PtCo3GeSi3 in Pm, +2.4% biaxial strain in the (001) plane / GGA-PBE / volume per atom: 13.3 Å3/atom
GeSiO$_4$ in C222$_1$, #20, under uniaxial strain of +1% in the [001] direction / GGA-PBE / ⟨ε$_⊥$⟩: -0.080 %
tungsten rhenium oxide WReO$_6$ in P4/mmm, #123 / PW91 / density of electronic states g(E) within roughly 0.4 eV on either side of the Fermi level: 0.162 states/eV per atom
AgNbS3 in R3c / r²SCAN / formation energy: -0.68 eV atom⁻¹
lithium palladium bromide Li$_2$PdBr$_4$ in P4/mmm, #123 / HSE06@PBE / calculated direct band gap: 1.978 eV
TiNbO4 in I-4m2, +1.6% uniaxial strain along [110] / LDA / magnetic moment: 0.00 μB/atom
GaSc5N6 in Amm2, -1% biaxial strain in the (001) plane / r²SCAN / CBM effective mass: 0.52 m₀
Ti3VSi8 in C222 / LDA / calculated electronic band gap: 0.00 eV
MoWRu4Co2 in P-6m2, +1% biaxial strain in the (0001) plane / GGA-PBE / magnetic moment: 0.38 μB/atom
lithium copper sulfide LiCuS in F$\bar{4}$3m, #216, under 12 GPa / PBEsol+U / lowest zone-centre optic mode frequency (negative when imaginary): 245.1 1/cm / one-third of the trace of the high-frequency dielectric tensor: 6.464
hafnium titanium oxide HfTiO$_4$ in P$\bar{4}$2$_1$m, #113 / GGA-PBE / calculated electronic band gap: 2.27 eV [observed: HfTiO4 (orthorhombic, Pbcn): optical gap 3.42 eV (film, as deposited, indirect allowed transition, XPS Hf:Ti 0.48:0.52, optical absorption)]
SeO$_2$ in P4$_3$2$_1$2, #96 / GGA-PBEsol (remark: doubtful) / average nearest-neighbor distance: 1.701 Å
cadmium mercury telluride Cd$_2$HgTe$_3$ in I$\bar{4}$m2, #119, biaxially strained by -2.4% in the (001) plane / r²SCAN / energy difference ΔE with respect to the unstrained lattice: 5.521 meV per atom / half-trace of the in-plane stress tensor (compression negative): -1.016 GPa
GeSi$_7$C$_8$ in Cm, #8, at the lattice parameters of SnSi$_7$C$_8$ / GGA-PBEsol (remark: doubtful) / CBM effective mass: 0.35 m₀
Hg$_4$Te$_3$Se in P$\bar{4}$3m, #215 / PET-OMat-S+D3(BJ) (machine-learned potential) / G$_H$: 12.51 GPa / E$_{Hill}$: 33.94 GPa / C11: 48.84 GPa / C12: 34.94 GPa / C44: 18.52 GPa / ν$_H$: 0.357
In in P6/mmm, #191 / GGA-PBE / volume per atom: 28.1 Å3/atom [observed: In (I4/mmm): volume 25.49 Å³/atom (diffraction)]
cubic SrF$_2$ in Fm$\bar{3}$m, #225, biaxially strained by -0.8% in the (110) plane / PBE+D3(BJ) / energy difference ΔE with respect to the unstrained lattice: 0.829 meV per atom / half-trace of the in-plane stress tensor (compression negative): -1.024 GPa
titanium tungsten silicide TiWSi$_4$ in Amm2, #38, under uniaxial strain of +1% in the [100] direction / GGA-PBEsol / a-axis lattice constant: 3.912 Å / b: 3.334 Å / unit-cell parameter c: 12.72 Å / crystallographic density D$_x$: 6.887 g/cm³ / average nearest-neighbor distance: 2.562 Å / shortest Ti–neighbor distance in the first coordination shell: 2.619 Å
nickel zinc silicide Ni$_2$Zn$_3$Si in Fd$\bar{3}$m, #227 / GGA-PBE / volume per atom: 12.9 Å3/atom
SbInNi$_2$O$_6$ in R3, #146, biaxially strained by +3% in the (0001) plane / SCAN / magnetic moment: 0.00 μB/atom
SbI$_3$ in P6$_3$, #173, under uniaxial strain of -3.6% in the [11$\bar{2}$0] direction / LDA / calculated electronic band gap: 1.57 eV [observed: unstrained SbI3 (R-3): band gap 2.3 eV]
zinc cobalt telluride ZnCoTe$_2$ in Pmmm, #47 / MACE-MPA-0 (machine-learned potential) / Debye temperature (elastic): 234.4 K
vacancy-ordered double perovskite Rb2SnBr6 in Fm-3m, +3% biaxial strain in the (110) plane, other dimensions held / LDA / calculated direct band gap: 0.562 eV
BaW6O18 in P6mm, -3% biaxial strain in the (0001) plane / GGA-PBEsol / density of electronic states g(E) within roughly 0.4 eV on either side of the Fermi level: 0.137 states/eV per atom / half-trace of the in-plane stress tensor (compression negative): -14.97 GPa
In$_8$PAs$_7$ in I$\bar{4}$2m, #121 / GGA-PBEsol / a-axis lattice constant: 6.065 Å / unit-cell parameter c: 24.22 Å / crystallographic density D$_x$: 5.495 g/cm³ / average nearest-neighbor distance: 2.611 Å / shortest As–neighbor distance in the first coordination shell: 2.630 Å / maximum first-shell bond length around arsenic: 2.639 Å
TaNbN2 in Amm2, +1% uniaxial strain along [100] / r²SCAN / volume per atom: 10.7 Å3/atom
wurtzite CdS in P6$_3$mc, #186, uniaxially strained by +3% along [11$\bar{2}$0], zero transverse strain / PBE0@PBE / calculated electronic band gap: 2.74 eV [observed: unstrained CdS (hexagonal, P63mc): band gap 2.42 eV]
NaBrF$_2$ in R$\bar{3}$m, #166 / HSE06@PBE / calculated electronic band gap: 4.28 eV
spinel MgGa$_2$O$_4$ / GFN1-xTB (tight binding) / volume per atom: 11.0 Å3/atom
magnesium zinc oxide Mg$_3$ZnO$_4$ in Cmmm, #65, under uniaxial strain of +1.5% in the [100] direction / GLLB-SC / calculated electronic band gap: 5.66 eV
Ce$_2$Zn$_{17}$ intermetallic in R$\bar{3}$m, #166 / GGA-PBE / volume per atom: 16.5 Å3/atom [observed: volume 16.68 Å³/atom (diffraction)]
ScSbSe2Te, sheet / GGA-PBEsol (remark: doubtful) / electron affinity χ: 4.07 eV